Formula; Symmetry; Case; Method; Remark; Result; observed
LiOH; P4/nmm; +1.5% uniaxial strain along [100]; PBE+D3(BJ); doubtful; "shortest distance from H to its first shell of neighbours 0.970 Å; longest distance from H to its first shell of neighbours 0.970 Å"; -
zinc-blende AlP; F-43m; -; PBE; -; volume 21.1 Å³/atom; -
TaNb2P3; Fdd2; +3% shear strain between [010] and [001]; r2SCAN; -; "mean distance to the nearest neighbour 2.517 Å; shortest distance from P to its first shell of neighbours 2.516 Å; longest distance from P to its first shell of neighbours 2.554 Å"; -
AuMnSb; No. 119; -; PBE; -; volume 22.2 Å³/atom; AuMnSb (F-43m): volume 21.58 Å³/atom (diffraction)
YPbPS; P4/mmm; -1.5% biaxial strain in the (001) plane; MACE-MPA-0 (machine-learned potential); -; "energy relative to the unstrained cell 6.395 meV/atom; mean in-plane stress, positive in tension -2.869 GPa"; -
C3GeSi6; No. 160; -; GFN1-xTB (tight binding); without LO-TO splitting; top optical phonon 712 cm-1; -
Ta; No. 229; -; PBE; -; bulk modulus 195 GPa; bulk modulus 196.3 GPa (bcc, polycrystal, 298 K)
Ag2ZnSnTe4; No. 42; -; PBEsol; -; "density 6.054 g/cm³; mean distance to the nearest neighbour 2.693 Å"; -
SnWS5; C2; +3% shear strain between [010] and [100]; PBE; doubtful: the cells may differ in a second way, such as a distortion that only some of them made, so their differences needn't come from the stated change; hole mass (harmonic mean over directions) 0.882 m_e; -
2H-WSe2; -; -1.2% (0001) biaxial strain; HSE06@PBE; -; calculated band gap 1.28 eV; unstrained WSe2 (2H, P63/mmc): band gap 1.2 eV (bulk, indirect)
FeOCl; No. 13; [100] axis strained uniaxially by -1%; HSE03; -; calculated band gap 2.66 eV; unstrained FeOCl (Pmmn): band gap 1.9 eV
TaNbSe5; Cm; -3% uniaxial strain along [001]; HSE06@PBE; -; calculated smallest direct gap 1.284 eV; -
Nb5Si3; No. 193; -2% (11-20) biaxial strain; PBEsol; -; "lattice constant a 7.423 Å; lattice constant c 5.117 Å; density 7.336 g/cm³; mean distance to the nearest neighbour 2.567 Å; shortest distance from Nb to its first shell of neighbours 2.553 Å; longest distance from Nb to its first shell of neighbours 3.266 Å"; "unstrained Nb5Si3 (Mn5Si3 type, P63/mcm): a = 7.53 Å (carbon-stabilised); unstrained Nb5Si3 (hexagonal, P63/mcm): density 7.05 g/cm³ (stabilized by carbon, nitrogen and boron)"
In2GaAs3; No. 44; +2% (001) biaxial strain; PBE0; doubtful: the step to a band edge, which was taken from another method's bands, may not hold here; calculated smallest direct gap 0.629 eV; -
Sn2GeSiO8; No. 10; -; PBEsol; -; "shortest distance from O to its first shell of neighbours 1.755 Å; longest distance from O to its first shell of neighbours 2.279 Å"; -
WSeTe; No. 160; -; PBE+D3(BJ); -; calculated smallest direct gap 1.438 eV; -
FePdNi6; P4/mmm; -; PET-OMat-S (machine-learned potential); without LO-TO splitting; top optical phonon 277 cm-1; -
rutile HfO2; -; [100] axis strained uniaxially by +1.2%; PBEsol; without LO-TO splitting; top optical phonon 794 cm-1; unstrained HfO2 (P21/c): highest zone-centre phonon 773 cm⁻¹ (Raman scattering)
3R-MoSSe; -; -; r2SCAN; doubtful: it includes the strain energy of another functional's geometry; energy of formation -0.86 eV/atom; -
WMo; No. 65; -; EAM (force field); -; energy relative to the P21/m structure 0.75 meV/atom; -
LaLuO3; No. 156; -; PBE+D3(BJ); -; energy of formation -3.45 eV/atom; -
TaWN2; No. 156; [0001] axis strained uniaxially by +1%; LDA; -; volume 12.0 Å³/atom; -
MgCu2-type LaAl2; -; -; rSCAN; -; energy of formation -0.56 eV/atom; formation enthalpy -150.7 kJ/mol
Au2O2Se; No. 139; -; PBE; doubtful; density of states within about 0.2 eV of the Fermi level 0.818 states/eV per atom; -
LiBiTiSnO6; No. 146; -; PBE; -; hole mass (harmonic mean over directions) 2.131 m_e; -
ScNbO4; No. 26; -; PBE; -; "density 4.956 g/cm³; mean distance to the nearest neighbour 2.010 Å; lattice constant a 3.350 Å; lattice constant b 5.380 Å; lattice constant c 7.506 Å; mean distance from the Sc site to its 7 nearest neighbours 2.158 Å"; -
Y2CdO4; No. 139; under 4 GPa pressure; PBE; -; volume 13.7 Å³/atom; -
In4As3P; No. 215; -; GFN1-xTB (tight binding); -; "shear modulus (Hill average) 12.58 GPa; Young's modulus (Hill average) 35.13 GPa; elastic constant C11 68.63 GPa; elastic constant C12 50.30 GPa; elastic constant C44 15.56 GPa; Poisson's ratio (Hill average) 0.396"; -
Ga2AlPAs2; No. 5; +0.75% (001) biaxial strain; PBEsol; -; calculated band gap 1.13 eV; -
SnGe; No. 166; -3% (11-20) biaxial strain; MS2; -; "density of states within about 0.2 eV of the Fermi level 0.163 states/eV per atom; mean Fermi velocity 4.562 10⁵ m/s"; -
NaCl-type LaSb; -; -; PBEsol; without LO-TO splitting; top optical phonon 132 cm-1; -
Ag12Sn3Sb; Pmm2; +0.8% uniaxial strain along [001]; r2SCAN; -; "longest distance from Sn to its first shell of neighbours 3.079 Å; mean transverse strain -0.293 %"; -